Lattice constant a: theory against experiment

ErNi4B (P6/mmm): calculated: PBE 4.94 Å | lab: 4.961 Å (298 K); 4.957 Å (298 K)
NbAu2 (P6/mmm): calculated: PBE 4.689 Å; PBEsol 4.622 Å; OFR2 4.636 Å; RPBE 4.722 Å; HSE06 4.648 Å; B3LYP 4.751 Å; PBE0 4.661 Å; LDA 4.589 Å | lab: 4.63 Å (diffraction); 4.61 Å (diffraction)
β-CuBr: calculated: r2SCAN 3.985 Å; PBE+D3(BJ) 3.977 Å; PBE 4.038 Å | lab: 4.06 Å (hexagonal, high-temperature phase above 384 C)
rock-salt SrO (Fm-3m): calculated: HSE06 5.155 Å; BEEF-vdW 5.222 Å; r2SCAN 5.169 Å; rVV10 5.197 Å; PBE 5.196 Å; LDA 5.066 Å; PBE0 5.153 Å; revTPSS 5.169 Å | lab: 5.13 Å (NaCl type (B1)); 5.16 Å (cubic); 5.143 Å (diffraction); 5.156 Å (cubic)
Tl5Te3 (I4/mcm): calculated: PBEsol 8.785 Å; r2SCAN 9.04 Å | lab: 8.92 Å (tetragonal); 8.929 Å (tetragonal, 298 K)
half-Heusler YbPtBi: calculated: r2SCAN 6.709 Å | lab: 6.584 Å (powder)
ThHg2 (P63/mmc): calculated: r2SCAN 4.857 Å | lab: 4.82 Å (diffraction); 4.822 Å (diffraction)
AlPO4 (I-4): calculated: r2SCAN 5.008 Å | lab: 4.85 Å (diffraction)
hcp Au (P63/mmc): calculated: PBE 2.913 Å; PBEsol 2.86 Å; r2SCAN 2.896 Å | lab: 2.9 Å (diffraction)
delta-MoN (P63mc): calculated: HSE06 5.692 Å; r²SCAN+D3 5.714 Å; LDA 5.652 Å; LAK 5.799 Å; revTPSS 5.699 Å; PBE0 5.695 Å; PBE 5.746 Å; r2SCAN 5.737 Å | lab: 5.725 Å (hexagonal, N superlattice); 5.742 Å (hexagonal delta, powder XRD)
BaMg2Pb2 (P4/nmm): calculated: PBEsol 4.935 Å | lab: 5 Å (CaBe2Ge2 type, X-ray diffraction)
delafossite PrCuO2: calculated: PBE 3.746 Å | lab: 3.75 Å (diffraction); 3.752 Å (delafossite)
Pr8CoGa3 (P63mc): calculated: PBE 10.55 Å | lab: 10.489 Å (Pr8CoGa3 type); 10.461 Å (polycrystal, 295 K, powder XRD)
Zr2Fe12P7 (P-6): calculated: PBE 8.85 Å | lab: 9 Å (diffraction); 9 Å (hP21)
NaSe (P63/mmc): calculated: PBEsol 4.653 Å; r2SCAN 4.652 Å; HSE06 4.685 Å | lab: 4.685 Å (X-ray rotation and powder photographs)
Cu2CoSnSe4 (I-42m): calculated: r2SCAN 5.661 Å; PBEsol 5.605 Å | lab: 5.671 Å (295 K, powder XRD); 5.667 Å (tetragonal); 5.668 Å (X-ray powder diffraction)